Computed values

With hybrid DFT (HSE06), we obtain for orthorhombic CdZr2N (space group Cmcm) (in the unit cell of Zr2ZnN) a density of states within about 0.2 eV of the Fermi level of 0.336 states/eV per atom. With DFT (PBEsol), we obtain for monoclinic Ag2AuTe2 (space group C2/m) a reflectance at 589 nm of 54.24 %, a refractive index at 589 nm of 2.676, an extinction coefficient at 589 nm of 3.143, a refractive index at 193 nm of 1.212 and an extinction coefficient at 193 nm of 1.781. Calculations on orthorhombic SnGaInZnN4 (space group Amm2) (Cm site ordering, fraction of unlike pairs = 50%) with PET-OMat-S (machine-learned potential) yield an energy of formation of -0.06 eV/atom. With DFT (r2SCAN), we obtain for Ge6Si3C (space group R3m) (+1.2% biaxial strain in the (0001) plane) a lattice constant a of 3.872 Å, a lattice constant c of 46.68 Å, a density of 4.372 g/cm³, a mean distance to the nearest neighbour of 2.297 Å, a shortest distance from C to its first shell of neighbours of 1.988 Å and a longest distance from C to its first shell of neighbours of 1.988 Å. Calculations on tetragonal Hf3Ba4Se10 (space group I4/mmm) with DFT (r2SCAN) yield a density of 6.215 g/cm³, a mean distance to the nearest neighbour of 2.793 Å, a lattice constant a of 5.198 Å, a lattice constant c of 37.07 Å and a mean distance from the Se site to its first shell of neighbours of 2.614 Å. With hybrid DFT (HSE06), we obtain for Nb2MoSe4Te2 (space group P-6m2) a density of states within about 0.2 eV of the Fermi level of 0.538 states/eV per atom. With DFT (PBEsol), we obtain for rhombohedral Sn7Si2C (space group R3m) a density of states within about 0.2 eV of the Fermi level of 0.300 states/eV per atom. Calculations on BaMg2LaFe (space group P4/mmm) (-1% biaxial strain in the (001) plane) with MACE-MPA-0 (machine-learned potential) yield an energy relative to the unstrained cell of 1.213 meV/atom and a mean in-plane stress, positive in tension of -0.678 GPa. With PET-OMat-S (machine-learned potential), we obtain for Ir3Se2Te4 (space group C2/m) an energy of formation of -0.30 eV/atom. Calculations on ScNb2Al4 (space group I4/mmm) (on the lattice of LuNb2Al4) with DFT (r2SCAN) yield a density of states within about 0.2 eV of the Fermi level of 0.413 states/eV per atom. With DFT (PBEsol), we obtain for orthorhombic GaScYN3 (space group Imm2) (under 2.5 GPa) a mean electron mass of 0.34 m_e. Calculations on ZrSn2S4Se2 (space group C2/m) (+3% biaxial strain in the (001) plane, other dimensions held) with r²SCAN0 yield a theoretical smallest direct gap of 2.030 eV. Calculations on Co4NiPt4Cu (space group Cm) (at 1.5 GPa) with hybrid DFT (HSE06) yield a theoretical band gap of 0.00 eV. Calculations on orthorhombic PdHf2O (space group Cmcm) with DFT (r2SCAN) yield an energy of formation of -1.56 eV/atom. Calculations on monoclinic MnCdS2 (space group Cm) (-1% (100) biaxial strain) with DFT (LDA) (remark: doubtful) yield a hole mass (harmonic mean over directions) of 0.890 m_e. With rev-vdW-DF2, we obtain for Ge4SSe3 (space group Pm) (+2% uniaxial strain along [010]) a theoretical band gap of 0.74 eV. In experiments on GeS0.25Se0.75 (alloy, Pnma), the band gap is 1.27 eV (nanostructure, diffuse reflectance). Calculations on tetragonal NiCaO (space group P42/mmc) (in the unit cell of CaNiN) with DFT (PBEsol) yield a largest spin moment on one atom of 0.000 μB, a Poisson's ratio (Hill average) of 0.295, a longitudinal speed of sound in a polycrystal of 6.269 km/s, a transverse speed of sound in a polycrystal of 3.381 km/s and an elastic Debye temperature of 462.7 K. With DFT (r2SCAN), we obtain for hexagonal CrMoRu2N4 (space group P-6m2) a density of states within about 0.2 eV of the Fermi level of 0.803 states/eV per atom. With DFT (PBEsol), we obtain for monoclinic Ni8PtFeMn2 (space group Cm) (-1.6% (100) biaxial strain) a density of states within about 0.4 eV of the Fermi level of 0.902 states/eV per atom, a spin polarisation near the Fermi level of -2.28 %, a largest spin moment on one atom of 3.159 μB, an energy relative to the unstrained cell of 7.725 meV/atom and a mean in-plane stress, positive in tension of -6.996 GPa. With PBEsol+SOC, we obtain for hexagonal LaSH (space group P-6m2) a hole mass (harmonic mean over directions) of 0.404 m_e. With r²SCAN+D3(BJ), we obtain for Sr2CdGeN (space group P21/m) (-1% biaxial strain in the (001) plane) a volume of 24.2 Å³/atom. With PBEsol+SOC, we obtain for PdF2-type NiF2 (space group Pa-3) (spins up-up-down-down) a net moment of 0.00 μB/atom. Calculations on SrHg2Sn2 (space group P21/m) with hybrid DFT (HSE06) yield a theoretical band gap of 0.00 eV. With DFT (r2SCAN), we obtain for orthorhombic AlCu6Ti5 (space group Immm) (-0.8% (010) biaxial strain) a longest distance from Ti to its first shell of neighbours of 3.263 Å and a strain normal to the (010) plane of 1.050 %. Calculations on TiAu2Ga (space group P4/mmm) with SevenNet-l3i5 (machine-learned potential) (remark: doubtful: it relaxed to a cell whose proportions differ from the given one's by over 8%) yield a volume of 17.4 Å³/atom. Calculations on tetragonal AuPdMn2Sb2 (space group P-4m2) with PBEsol+SOC yield a density of states within about 0.2 eV of the Fermi level of 0.235 states/eV per atom, a largest spin moment on one atom of 4.049 μB and a largest orbital moment on one atom, in size of 0.027 μB. Calculations on monoclinic Pt2K2RbCsTe4 (space group C2) with hybrid DFT (HSE06) yield a lattice constant a of 9.123 Å, a lattice constant b of 10.76 Å, a lattice constant c of 8.033 Å, a density of 5.622 g/cm³, a mean distance to the nearest neighbour of 3.041 Å and a β of the conventional cell of 116.2 °. With DFT (r2SCAN), we obtain for cubic Heusler Mn3Ge (remark: doubtful) an energy of formation of 0.02 eV/atom. Calculations on trigonal WZrSrO6 (space group P312) with hybrid DFT (HSE06) yield a volume of 14.7 Å³/atom. Calculations on tetragonal ZnCo2Sc3 (space group P4/mmm) (non-spin-polarized) with DFT (r2SCAN) yield a volume of 16.1 Å³/atom. With QSGW, we obtain for LaF3 (space group P63/mmc) (+2% uniaxial strain along [0001], other dimensions held) a theoretical smallest direct gap of 12.76 eV and a median energy of the optical transitions of 18.36 eV. Experiment gives unstrained LaF3 (P-3c1) a band gap of 9.7 eV. With r²SCAN+D3(BJ), we obtain for tetragonal NaHSe (sodium hydrogen selenide) (space group P4/nmm) (in the unit cell of NaHS) an onset of strong absorption (10 per μm) of 4.893 eV, a reflectance at 589 nm of 11.51 %, a refractive index at 589 nm of 2.027, an extinction coefficient at 589 nm of 0.000, a refractive index at 193 nm of 2.303 and an extinction coefficient at 193 nm of 1.801.